Simulation summary

Task: estimate the PBEsol result for Pt substituting for Au in Ba2Au (I41/amd) (1 in 8).
Answer: electronic density of states near the Fermi level (within about 0.4 eV) 0.815 states/eV per atom

Task: estimate the PBEsol result for a (110)-oriented CaZnTeO5 surface (C2/c, #15) (10.1 Å film).
Answer: surface energy σ 0.69 J m⁻²

Task: estimate the HSE06+D3(BJ) result for selenium incorporated on the tellurium sublattice (site 1 of 4) in Zr2TaNbTe8 (P-3m1, #164) (1 in 24).
Answer: electronic density of states near the Fermi level (within about 0.4 eV) 0.394 states/eV per atom

Q: What does HSE06 give for Sn substituting for Al (site 2 of 2) in In3AlN4 (P3m1) (12.5% Sn)?
A: The theoretical widest DOS gap near the Fermi level EF is 0.617 eV and the theoretical energy gap between occupied and unoccupied states is 0.000 eV.

Q: What does RS-DDH give for Sb substituting for Bi in YBiO3 (R3c) (1 in 6)?
A: The theoretical widest DOS gap near the Fermi level EF is 4.599 eV and the theoretical energy gap between occupied and unoccupied states is 4.599 eV.
In experiments on YBiO3 (defective fluorite-type cubic, Fm-3m), the smallest direct gap is 3.6 eV (film, spectroscopic ellipsometry and optical transmission).

Q: What does HSE06 give for a (100)-oriented Ga3Al2P3Sb2 surface (Imm2, #44) (8.1 Å film)?
A: The theoretical Eg^dir is 1.630 eV.

Q: What does r²SCAN+SOC give for a (110)-oriented TiTaNbMo6 surface (Fmm2, #42) (8.6 Å film)?
A: The electronic density of states near the Fermi level (within about 0.2 eV) is 0.806 states/eV per atom.

Q: What does BEEF-vdW give for a neutral vacant titanium site in Zr2TiS6 (P-3m1, #164) (36-atom cell) (remark: doubtful: the moment doesn't fit the electron count, so bands are partly filled on this k-mesh)?
A: The total magnetic moment per cell is 0.668 μB and the maximum local spin moment is 0.094 μB.

Q: What does PBEsol give for Ba2PN3 (P-1, #2) (remark: doubtful)?
A: The directional harmonic mean hole mass ⟨1/mh*⟩⁻¹ is 1.514 m_0.

Q: What does r²SCAN+rVV10 give for silicon incorporated on the antimony sublattice (4-fold site) in La2Ni4GeSb3 (P-4m2, #115) (1 in 12)?
A: The substitution energy E_sub is -0.32 eV.

Task: estimate the rVV10 result for the (100) surface of BaZn2InSn (P4/nmm) (9.3 Å film) (remark: doubtful: it includes the strain energy of another functional's geometry).
Answer: surface energy σ 0.75 J m⁻²

Task: estimate the LDA result for a thin film exposing the (010) face of SiS2 (about 12 Å thick, with Te for the outermost S).
Answer: electron affinity 3.78 eV